Simulation summary

* tetragonal Ti$_{5}$Co$_{4}$Ag intermetallic (P4/mmm): EAM (force field) (remark: doubtful: it relaxed to a cell whose proportions differ from the given one's by over 8%) volume per atom 14.9 Å³ per atom
* trigonal V$_{2}$MnCaK$_{2}$O$_{8}$ (P$\bar{3}$m1): N12 (remark: doubtful: it includes the strain energy of another functional's geometry) ΔE$_{f}$ -2.18 eV per atom
* orthorhombic carbon dioxide (CO$_{2}$) (Pbcn): r2SCAN+D3(BJ) (remark: doubtful: two programs disagree under rVV10) volume per atom 14.3 Å³ per atom; vs experiment: CO2 (Pa-3): volume 14.82 Å³/atom (150 K, diffraction)
* trigonal Ni$_{2}$Cu intermetallic (P$\bar{3}$m1), +1.5% biaxial strain parallel to (0001): EAM (force field) energy relative to the unstrained structure 5.055 meV per atom, half-trace of the in-plane stress tensor (compression negative) 4.572 GPa
* cubic lithium yttrium rhodium antimonide (LiYRhSb) (F$\bar{4}$3m): DFT-LDA conduction-band effective mass 0.37 m_0
* rhombohedral C$_{3}$H$_{12}$AlN (R3m), +1.2% biaxial strain parallel to (11$\bar{2}$0): r2SCAN+D3(BJ) volume per atom 9.3 Å³ per atom
* orthorhombic scandium tantalate (ScTaO$_{4}$) (Cmmm), -2% axial strain in the [010] direction: SevenNet-0 (machine-learned potential) energy relative to the unstrained structure 3.665 meV per atom, σ$_{uniaxial}$ (tensile > 0) -4.929 GPa
* vacancy-ordered double perovskite rubidium hexachloroplatinate (Fm$\bar{3}$m), +0.5% biaxial strain parallel to (001): r2SCAN meta-GGA crystal density 3.838 g cm⁻³, mean nearest-neighbour (NN) spacing 2.602 angstrom, minimum first-shell coordination distance d$_{min}$ of Pt 2.335 angstrom, distance from Pt to its farthest first-shell neighbor 2.336 angstrom, perpendicular strain ε$_{⊥}$ along the (001) normal -0.442 %; vs experiment: unstrained Rb2PtCl6 (Fm-3m): density 3.94 g/cm³ (290.65 K)
* orthorhombic magnesium iron oxide (MgFe$_{2}$O$_{3}$) (Immm), in the MgCu$_{2}$O$_{3}$ lattice: N12 total magnetic moment per atom 1.32 μB per atom
* monoclinic Mn$_{2}$CP$_{2}$O$_{2}$ (C2/m): rev-vdW-DF2 calculated bandgap 0.00 eV
* rhombohedral AgCu$_{8}$ intermetallic (R$\bar{3}$): EAM (force field) ΔE (vs. P$\bar{3}$1m phase) -0.22 meV per atom
* monoclinic C$_{2}$N$_{2}$Te$_{4}$ (P2$_{1}$/c): optB88-vdW calculated minimum direct energy gap 1.052 eV
* rhombohedral ZrCo$_{5}$Al$_{2}$ intermetallic (R$\bar{3}$m): r2SCAN+rVV10 (remark: doubtful: the run may have ended in a false, metastable or unconverged electronic or spin state) average DOS within approximately ±0.2 eV of the Fermi level 0.627 states/eV per atom, DOS spin polarization near E$_{F}$ 4.99 %, largest on-site spin moment 1.672 μB
* orthorhombic Ag$_{4}$Be$_{2}$SiGeTe$_{8}$ (Amm2): HSE06 hybrid DFT (remark: doubtful) calculated minimum direct energy gap 0.229 eV
* orthorhombic MnCoZn$_{4}$ intermetallic (Immm): MACE-MPA-0 (machine-learned potential) lowest Γ-point phonon frequency excluding acoustic modes (imaginary reported as negative) 32.07 cm-1
* K2S3 (Cmc21), +2.4% uniaxial strain along [100]: DFT (PBEsol) lowest Γ-point phonon frequency excluding acoustic modes (imaginary reported as negative) 61.85 cm-1
* Ca2CdZnSe4 (Fmm2): r2SCAN meta-GGA median optical transition energy 5.622 eV
* tetragonal CdMgSi$_{2}$As$_{4}$ (I$\bar{4}$): DFT (PBEsol) calculated bandgap 1.10 eV
* tetragonal Co$_{2}$Pt$_{3}$Ni$_{2}$ intermetallic (I4mm): HSE06 hybrid DFT (remark: doubtful: the cell isn't fully relaxed) ΔE$_{f}$ -0.29 eV per atom
* Al2Ga3N3As2 (C2): HSE06 hybrid DFT cell length a 10.79 angstrom, cell length b 4.907 angstrom, unit-cell edge length c 7.713 angstrom, crystal density 5.158 g cm⁻³, mean nearest-neighbour (NN) spacing 2.043 angstrom, conventional-cell β 134.2 deg
* cubic TaRhCu$_{4}$ intermetallic (F$\bar{4}$3m): rSCAN average DOS within approximately ±0.2 eV of the Fermi level 0.283 states/eV per atom
* tetragonal phosphorus pentafluoride (PF$_{5}$) (P4/n): rev-vdW-DF2 volume per atom 12.8 Å³ per atom
* monoclinic hafnium niobium tin sulfide (Hf$_{2}$NbSnS$_{8}$) (P2/m): BEEF-vdW ΔE$_{f}$ -1.15 eV per atom
* tetragonal Cd$_{5}$Sn$_{3}$ intermetallic (P4/mmm): TM (remark: doubtful: the cell isn't fully relaxed) average DOS within approximately ±0.2 eV of the Fermi level 0.409 states/eV per atom